Simulation summary

| Compound | Space group | experiment | Functional | Remark | Result |
|---|---|---|---|---|---|
| MgAl2S4 | I-4 | MgAl2S4 (Pnma): band gap = 4.14 eV (single crystal, 300 K, optical energy gap) | r2SCAN | - | calculated minimum direct band gap 3.95 eV |
| Fe3H6NaO14S2 | R-3m | - | r2SCAN | - | calculated minimum direct band gap 1.29 eV |
| C2MgO6Pb | R-3c | - | r2SCAN | - | calculated minimum direct band gap 5.04 eV |
| radium lanthanum rhenium oxide (Ra2LaReO6) | Fm-3m | - | PBE0 | - | calculated minimum direct band gap 1.60 eV; mass per unit volume 8.91 g/cm^3 |
| tungsten oxide (WO3) | Pna21 | WO3 (P21/c): smallest direct gap = 3.5 eV (direct optical gap, photoelectrochemical) | HSE06 | - | calculated minimum direct band gap 3.27 eV |
| Cs2ThF6 | P-31m | - | HSE06 | - | calculated minimum direct band gap 8.18 eV; mass per unit volume 4.31 g/cm^3; E_hull (compound itself excluded from the hull) 52 meV per atom |
| cesium cobalt iron oxide (CsCoFeO4) | P31c | - | r²SCAN+U | - | calculated minimum direct band gap 1.77 eV |
| barium indium phosphide (BaIn2P2) | P63/mmc | - | HSE06 | - | calculated minimum direct band gap 0.71 eV |
| platinum selenide (PtSe) | P42/mmc | - | HSE06 | - | calculated minimum direct band gap 1.28 eV |
| Cs3KBeSe3 | P31c | - | HSE06 | - | calculated minimum direct band gap 3.16 eV |
| calcium copper zinc phosphide (Ca3Cu2Zn2P4) | P-3m1 | - | HSE06 | - | calculated minimum direct band gap 1.14 eV |
| cesium copper antimonide (Cs2CuSb) | Cmcm | - | HSE06 | - | calculated minimum direct band gap 1.83 eV |
| CsGd(SO4)2 | R32 | - | r2SCAN | - | calculated minimum direct band gap 4.44 eV |
| sodium aluminum iodide (NaAlI4) | F222 | - | PBE | - | calculated minimum direct band gap 3.66 eV |
| lithium hydride (LiH) | Fm-3m | - | r2SCAN | - | calculated minimum direct band gap 3.63 eV |
| sodium iron oxide (NaFeO2) | I-42d | - | PBE | - | calculated minimum direct band gap 1.66 eV |
| copper hafnium nitride (CuHf2N3) | Cmc21 | - | HSE06 | - | calculated minimum direct band gap 2.72 eV; mass per unit volume 9.06 g/cm^3; E_hull (compound itself excluded from the hull) 266 meV per atom |
| trirutile Bi2MgO6 | - | optical gap = 1.8 eV (diffuse reflectance) | HSE06 | - | calculated minimum direct band gap 1.04 eV |
| CoTeO2F2 | I41md | - | r2SCAN | - | calculated minimum direct band gap 1.82 eV |
| FMgO3Ta | Amm2 | - | HSE06 | - | calculated minimum direct band gap 4.82 eV |
| barium dysprosium oxide (Ba3Dy2O6) | R-3c | - | HSE06 | 4f levels left out | calculated minimum direct band gap 4.95 eV |
| cesium nickel chloride (CsNiCl3) | P63/mmc | optical gap = 3.51 eV (powder, diffuse reflectance) | r²SCAN+rVV10 | - | calculated minimum direct band gap 2.58 eV |
| strontium calcium manganese oxide (SrCaMn2O6) | Pmn21 | - | r²SCAN+U | - | calculated minimum direct band gap 1.25 eV |
| SnPO4 | C2 | - | r²SCAN+rVV10 | - | calculated minimum direct band gap 4.34 eV |